First-principles data

HSE06@PBE run on GeZnSSe (#187) finished: calculated lowest direct bandgap = 1.241 eV
GGA-PBE run on BaCaHf2O6 (P4/mmm) finished: calculated lowest direct bandgap = 3.680 eV
GGA-PBE run on GeTiO4 (#216) finished: calculated lowest direct bandgap = 4.282 eV
GW (G₀W₀@PBE) run on InAlO3 (#160), -3% biaxial strain in the (11-20) plane finished: calculated lowest direct bandgap = 4.380 eV
rev-vdW-DF2 run on ordered W0.5Mo0.5Te2 (#187), at 4.5 GPa (remark: doubtful) finished: calculated lowest direct bandgap = 0.882 eV
PBE+D3 run on LaLuO3 (C2/m) finished: calculated lowest direct bandgap = 4.014 eV; vs experimental value: LaLuO3 (Pnma): optical gap = 5.6 eV (at an unstated temperature, on a single crystal)
HSE06@PBE run on BaNa2S2 (P-3m1), on the lattice of BaAg2S2 finished: calculated lowest direct bandgap = 4.315 eV
revPBE+D3 run on MgCd3Zn3O7 (#8), +1.6% uniaxial strain along [001] finished: calculated lowest direct bandgap = 0.495 eV